Computed values

The (100) surface of Ti$_{3}$Sn$_{2}$N$_{5}$ in C2/m, no. 12 (5.0 Å film) was studied in r2SCAN, where its E$_{vac}$ − E$_{F}$ equals 3.8 eV.

S$_{\mathrm{O}}$ (3-fold site) in orthorhombic copper germanate in Pmma, no. 51 (1 in 18) was studied in r2SCAN+D3(BJ) (remark: not the ground state), where its calculated maximum gap around the Fermi energy equals 0.652 eV and its calculated E$_{LUMO}$ − E$_{HOMO}$ equals 0.652 eV. When undoped CuGeO3 (Pmma) is measured, the optical gap is 3.5 eV (roughly, at an unstated temperature, from the absorption edge).

The (11-20) surface of CsSrBr3 in R3c (8.4 Å film) was studied in HSE06, where its calculated minimum direct energy gap equals 5.376 eV.

Within PBEsol, the (100) surface of WRhNi$_{6}$ in I4/mmm, no. 139 (5.5 Å film) is found to have an E$_{surf}$ of 2.8 J/m².

Neutral V$_{\mathrm{Zn}}$ (next to 8 Ti and 6 Zn) in HfTi$_{2}$Zn$_{3}$ in P4/mmm, no. 123 (24-atom cell, from the pure elements) was studied in r2SCAN+SOC, where its defect formation enthalpy ΔH$_{f}$ equals 2.1 eV.

Ru3Rh2CoAl6 in Immm was studied in LDA (VWN), where its calculated band gap equals 0.0 eV.

Within PBEsol, neutral V$_{\mathrm{Ga}}$ (site 3 of 3) in ordered Ga$_{0.375}$Al$_{0.625}$P in R3m, no. 160 (48-atom cell) (remark: doubtful: the moment doesn't fit the electron count, so bands are partly filled on this k-mesh) is found to have a calculated maximum gap around the Fermi energy of 0.779 eV and a calculated E$_{LUMO}$ − E$_{HOMO}$ of 0.000 eV.

Within r2SCAN, NiAl$_{5}$ in P4/mmm, no. 123 is found to have a formation enthalpy of -0.2 eV atom⁻¹.

A thin (010)-oriented layer of RbAg$_{2}$Cl$_{3}$ (about 8 Å thick (on the ordered crystal's own axes), with Na for the outermost Ag) was studied in PBEsol, where its E$_{vac}$ − E$_{CBM}$ equals 2.5 eV.

The (11$\bar{2}$0) surface of GdZnPO in R$\bar{3}$m, no. 166 (7.8 Å film) was studied in PBEsol, where its E$_{vac}$ − E$_{VBM}$ equals 4.1 eV.

Neutral V$_{\mathrm{Al}}$ in MnAuCuAl in F$\bar{4}$3m, no. 216 (32-atom cell, from the pure elements) was studied in r2SCAN, where its defect formation enthalpy ΔH$_{f}$ equals 1.9 eV.

Within HSE06, Co3Cu4Ni in Pm is found to have a calculated band gap of 0.0 eV.

Within vdW-DF2, the (100) surface of AgInS2 in Pna21 (7.0 Å film) is found to have an E$_{vac}$ − E$_{VBM}$ of 6.2 eV.

Neutral V$_{\mathrm{Pd}}$ in RhPd$_{2}$In$_{4}$ in I4/mmm, no. 139 (28-atom cell, from the pure elements) was studied in r2SCAN+SOC, where its defect formation enthalpy ΔH$_{f}$ equals 0.9 eV.

Within HSEsol, neutral La$_{\mathrm{Sr}}$ in SrLaTi$_{2}$O$_{6}$ in I$\bar{4}$2m, no. 121 (40-atom cell) is found to have a DOS within ~0.4 eV of E$_{F}$ of 0.265 states/eV per atom.

Neutral V$_{\mathrm{Te}}$ in UBiTe in P4/nmm, no. 129 (24-atom cell) was studied in PBEsol+D3(BJ)-ATM, where its DOS within ~0.4 eV of E$_{F}$ equals 2.383 states/eV per atom, its near-E$_{F}$ spin polarization equals 85.80 %, its net μ$_{spin}$ per cell equals 22.77 μB and its maximum site-projected spin moment equals 2.538 μB.